Ga3AlPAs3 (space group Cm) (biaxially strained by +1.6% in the (010) plane) was studied in r2SCAN, where its volume per atom equals 22.7 Å^3/atom.
Within PBEsol, Au3CuSn4 (space group C2/m) is found to have a volume per atom of 21.5 Å^3/atom.
CrFe3 (space group R-3m) was studied in vdW-DF (remark: not the ground state; doubtful), where its density of states within about 0.2 eV of the Fermi energy equals 1.371 states/eV per atom, its average electron speed at the Fermi level equals 2.993 10⁵ m/s, its spin polarisation in the vicinity of the Fermi level equals 9.91 % and its largest atomic spin magnetic moment equals 1.793 μ_B.
Within r2SCAN, Hf3ZrO8 (space group P1) (biaxially strained by -1.5% in the (001) plane) is found to have a calculated band gap of 4.74 eV.
Within PBE, Mg5ZnO6 (space group P31m) is found to have an average electron effective mass of 0.33 m₀.
Within PBEsol, diamond (C) is found to have a volume per atom of 5.6 Å^3/atom. Experimentally, it has a volume of 5.67 Å³/atom (303 K, diffraction).
Within PBEsol, Ba3Au2 (space group R-3) (at 3 GPa) is found to have a calculated band gap of 0.00 eV.
RbPbI2Br (space group Pmmm) (started as Pmmm) was studied in r2SCAN (remark: doubtful: it includes the strain energy of another functional's geometry), where its formation energy equals -1.31 eV per atom.
K2SnO3 (space group Pnma) (+4.5% biaxial strain in the (100) plane, other dimensions held) was studied in PBEsol, where its E(ε) − E(0) equals 19.02 meV per atom and its ⟨σ∥⟩ (tension positive) equals 3.731 GPa.
A two-dimensional crystal of In2GaAlSe6 was studied in revPBE+D3(BJ), where its CBM depth below vacuum equals 4.19 eV.
WS2 (space group P6_3/mmc) was studied in PBE+D3(BJ), where its lattice constant a equals 3.154 angstrom, its cell length c equals 12.14 angstrom, its volumetric mass density equals 7.873 g/cm3, its mean NN distance equals 2.407 angstrom, its min. W–1NN distance equals 2.407 angstrom and its maximum distance from W to its first-shell neighbors equals 2.407 angstrom. Experiment gives it a = 3.155, c = 12.35 Å (hexagonal) and a density of 7.4 g/cm³.
Within LDA, tetragonal perovskite KNbO3 is found to have a volume per atom of 12.4 Å^3/atom. In experiments on it, the volume is 12.98 Å³/atom (diffraction).
Within HSE06, TiZr2Se6 (space group Immm) is found to have a largest atomic spin magnetic moment of 0.910 μ_B.
Within PBE, a two-dimensional crystal of HfPbTe2Se2 (remark: doubtful) is found to have an E_vac − EF of 5.30 eV.
Within PBE, Li2NbAsO6 (space group R3) (remark: doubtful) is found to have a hole conductivity effective mass (directional harmonic mean) of 3.364 m₀.
Within AM05, cuprite (Cu2O) (biaxially strained by -1.2% in the (001) plane) is found to have a calculated minimum direct band gap of 0.462 eV. As measured, unstrained Cu2O (cuprite, Pn-3m) has a band gap of 2.17 eV.